DFT results

rhombohedral ordered Hf0.4Zr0.6O2 (#166) / SevenNet-l3i5 (machine-learned potential) / ΔEf -3.35 eV atom⁻¹
orthorhombic Cr3Fe3Sn2 (#38) / DFT (PBEsol) / lattice parameter a 4.232 Å / b-axis lattice constant 5.374 Å / c-axis length 9.487 Å / D_calc 8.636 g/cm^3 / nearest-neighbor distance averaged over all atoms 2.433 Å
orthorhombic NbCo2NiSi2 (#31), in the VCo2NiSi2 lattice / DFT (PBE) / nearest-neighbor distance averaged over all atoms 2.307 Å / ⟨d⟩ from the Nb site to its 12 NNs 2.656 Å
orthorhombic SnGe2SiO8 (#71) / rigid-ion Morse (force field) / lowest Γ-point phonon frequency excluding acoustic modes (imaginary reported as negative) -165.2 cm^-1
RbKCo2F8 (Pmmn) / PBE+U / highest spin magnetic moment among all atomic sites 3.230 μB
Al2InGaO6 (P-6m2) / MACE-MPA-0 (machine-learned potential) / single-crystal elastic constant C11 245.6 GPa / single-crystal elastic constant C12 256.0 GPa / single-crystal elastic constant C13 81.00 GPa / single-crystal elastic constant C33 260.8 GPa / single-crystal elastic constant C44 79.21 GPa
rock-salt HfN (Fm-3m) / DFT (PBEsol) / mean atomic volume 11.3 Å3/atom; vs measured: volume = 11.53 Å³/atom (diffraction)
Ga2InAl2N5 (R3m), -2% biaxial strain in the (0001) plane / SevenNet-l3i5 (machine-learned potential) / total energy per atom referenced to zero strain 12.94 meV/atom / mean in-plane stress σ∥ (positive = tensile) -10.89 GPa